crystal	space group	case	functional	result	observed
Gd2Co2Al	Immm	-	r2SCAN, from the Fermi surface	mean plasma energy ħω_p 3.49 eV	-
Cu7Zn4Sn	P-1	-	r2SCAN	bulk modulus 130 GPa	-
chalcopyrite CuGaTe2	I-42d	-	r2SCAN	bulk modulus 55 GPa	bulk modulus = 44 GPa (chalcopyrite)
Cu2BeGeS4	I-4	-	r2SCAN	average volume per atom 17.1 Å³/atom	-
3R-LaCuO2	-	-	r2SCAN, harmonic	lowest zone-center optical phonon frequency from r2SCAN (imaginary modes shown as negative) 115 1/cm; r2SCAN wavenumber of the highest optical mode at Γ excluding the non-analytical term 651 1/cm; lowest cell-doubling phonon frequency (r2SCAN, negative if imaginary) 22 1/cm; r²SCAN minimum phonon frequency (negative if imaginary, otherwise set to 0) 0 1/cm; phonon cutoff frequency from r2SCAN 709 1/cm; average phonon frequency ⟨ω⟩ calculated with r2SCAN 268 1/cm	highest zone-centre phonon = 652 cm⁻¹ (3-layer polytype, powder, Raman)
rock-salt InP	-	F_i	r2SCAN	partial atomic volume of a single added F atom 43.5 Å^3; total magnetic moment of the cell with one extra F atom relative to the pristine cell 0.00 Bohr magnetons	-
alpha-Ge3N4	-	Ga_Ge	the study of a defect (r2SCAN, against HSE06's band edges, with one trapped carrier's self-interaction removed)	ΔHf of the defect at EF = E_VBM + Eg/2 in its most favorable growth limit 0.96 eV	-
CaGeO3 perovskite	Pnma	-	DD-RSH-CAM	calculated electronic band gap from the dielectric-dependent range-separated hybrid DD-RSH-CAM 5.32 eV	-